{"compound": "BaSrHf2O6", "space_group": "P4/mmm", "system": "P4/mmm order with 33% unlike pairs", "method": "PBE", "calculated VBM–CBM gap [eV]": 3.75}
{"compound": "rock-salt InAs", "space_group": "Fm-3m", "system": "+1.6% biaxial strain in the (111) plane", "experiment": "unstrained InAs (zincblende, F-43m): band gap = 0.35 eV (300 K)", "method": "r2SCAN", "calculated VBM–CBM gap [eV]": 0.00}
{"compound": "rutile GeO₂", "system": "+0.75% uniaxial strain along [001]", "experiment": "unstrained GeO2 (rutile, P42/mnm): band gap = 4.68 eV (10 K, optical absorption)", "method": "HSE06@PBE", "calculated VBM–CBM gap [eV]": 3.33}
{"compound": "tetragonal Pb₃SnTi₂O₉", "space_group": "P4mm", "method": "HSE06", "calculated VBM–CBM gap [eV]": 2.33}